{"formula": "hexagonal La2O3", "experimental value": "La2O3 (Ia-3): volume 18.62 Å³/atom (diffraction)", "xc": "RPBE", "volume per atom [Å^3/atom]": 17}
{"formula": "CGeSn2", "sg": "P-4m2, No. 115", "case": "external pressure of 6 GPa", "xc": "PET-OMAD-S (machine-learned potential)", "volume per atom [Å^3/atom]": 20}
{"formula": "As2GaIn2Sb", "sg": "Imm2, No. 44", "xc": "DFT (PBEsol)", "volume per atom [Å^3/atom]": 28}
{"formula": "Ba2NbO6Zr", "sg": "P4/mmm, No. 123", "xc": "DFT (PBEsol)", "volume per atom [Å^3/atom]": 14}
{"formula": "GeSi", "sg": "Cm, No. 8", "case": "-2.4% uniaxial deformation along [010]", "xc": "DFT (PBEsol)", "volume per atom [Å^3/atom]": 21}
{"formula": "HfNb2Si3", "sg": "Cmmm, No. 65", "xc": "DFT (PBEsol)", "volume per atom [Å^3/atom]": 16}
{"formula": "Cu5Ir", "sg": "R-3m, No. 166", "xc": "MACE-MPA-0 (machine-learned potential)", "volume per atom [Å^3/atom]": 14}
{"formula": "SnTe4W", "sg": "P3m1, No. 156", "xc": "rev-vdW-DF2", "volume per atom [Å^3/atom]": 29}
{"formula": "berndtite (S2Sn)", "sg": "P-3m1, No. 164", "case": "+3% isotropic strain within the (0001) plane", "xc": "PET-OMAD-S+D3(BJ) (machine-learned potential)", "volume per atom [Å^3/atom]": 21}
{"formula": "As4Ga3In", "sg": "Amm2, No. 38", "case": "+3% isotropic strain within the (001) plane", "xc": "DFT (r2SCAN)", "volume per atom [Å^3/atom]": 25}
{"formula": "Al2Si2Sr", "sg": "P-3m1, No. 164", "xc": "SevenNet-l3i5 (machine-learned potential)", "volume per atom [Å^3/atom]": 23}
{"formula": "monoclinic Ga2S3", "sg": "Cc, No. 9", "experimental value": "volume 21.34 Å³/atom (294 K, diffraction)", "xc": "DFT (PBEsol)", "volume per atom [Å^3/atom]": 21}